Computed values

## In3Al2P3Sb2 (space group Imm2, #44)
HSE06 results
heat of formation: -0.3 eV per atom

## RbHgGaF6 (space group P312)
HSE06 results
heat of formation: -2.4 eV per atom

## InAl3Sb2P2 (space group P3m1, #156)
AM05 results
heat of formation: -0.2 eV per atom

## Mg4LaCd (space group P4/mmm, #123)
MACE-MPA-0 (machine-learned potential) results
heat of formation: -0.1 eV per atom

## TaZrMn4 (space group F-43m, #216)
SevenNet-l3i5 (machine-learned potential) results
heat of formation: -0.2 eV per atom

## TiIr6Rh (space group Fm-3m, #225)
revTPSS results
heat of formation: -0.4 eV per atom

## Ti2NbSi2 (space group P4/mbm)
HSE06 results
heat of formation: -0.9 eV per atom

## CuAgCdSiTe4 (space group I-4, #82)
HSE06 results
heat of formation: -0.3 eV per atom

## RbMgSbCl6 (space group P312, #149)
PET-OMAD-S (machine-learned potential) results
heat of formation: -1.5 eV per atom

## CsRb2LiF4 (space group Imm2, #44)
SG4 results
remark: doubtful: it includes the strain energy of another functional's geometry
heat of formation: -2.6 eV per atom

## Ta10SiGe (space group C2/m, #12)
LDA results
remark: doubtful: it includes the strain energy of another functional's geometry
heat of formation: -0.1 eV per atom

## Ca2CuAuN (space group P4/mmm, #123)
BLYP results
heat of formation: -0.8 eV per atom

## Ti2RhZn (space group Fm-3m, #225)
RPA@r2SCAN results
heat of formation: -0.4 eV per atom

## Nb6C2N (space group P312, #149)
PBEsol results
heat of formation: -0.7 eV per atom

## In6P4SbAs (space group Cm, #8)
HSE06 results
heat of formation: -0.3 eV per atom

## In4AlSb5 (space group I-4, #82)
PET-OMat-S (machine-learned potential) results
heat of formation: -0.1 eV per atom

## Y3Pd2Cu (space group P4/mmm, #123)
HSE06 results
heat of formation: -0.8 eV per atom

## BaAlF6 (space group Fm-3m, #225)
RPA@r2SCAN results
heat of formation: -3.3 eV per atom

## Ag2ScGaSSe3 (space group P1, #1)
MS2 results
remark: doubtful: it includes the strain energy of another functional's geometry
heat of formation: -0.7 eV per atom

## C15 ZrCo2
r2SCAN results
heat of formation: -0.2 eV per atom
expt.: formation enthalpy -107 kJ/mol (298 K, direct synthesis calorimetry)

## K2TiRuO6 (space group Fm-3m, #225)
r2SCAN results
heat of formation: -2.0 eV per atom

## SrAg (space group R-3m, #166)
vdW-DF3-opt2 results
heat of formation: -0.2 eV per atom

## Pb2Sn2S3Te (space group Pmmm, #47)
LDA results
heat of formation: -0.4 eV per atom

## LiCa2NSe (space group P4/mmm, #123)
PBEsol results
heat of formation: -1.3 eV per atom

## Ga4Al2As5Sb (space group P3m1)
r2SCAN+rVV10 results
remark: doubtful: it includes the strain energy of another functional's geometry
heat of formation: -0.4 eV per atom

## MnIrPtAu (space group Pmmm, #47)
PET-OMat-S (machine-learned potential) results
remark: not the ground state
heat of formation: -0.1 eV per atom

## TiNb2Sn (space group P42/mmc, #131)
PBEsol results
heat of formation: -0.3 eV per atom

## Y2PdAg (space group Amm2, #38)
RPA@r2SCAN results
heat of formation: -0.6 eV per atom

## KGeF3 (space group P21/m, #11)
PBEsol results
heat of formation: -2.5 eV per atom

## HfAuGa (space group F-43m)
WC results
remark: doubtful: it includes the strain energy of another functional's geometry
heat of formation: -0.5 eV per atom

## Ti4Pt4PbSi3 (space group I-42m, #121)
AM05 results
remark: doubtful: it includes the strain energy of another functional's geometry
heat of formation: -0.8 eV per atom

## B2Al4N3As3 (space group P3m1, #156)
r2SCAN results
heat of formation: -0.3 eV per atom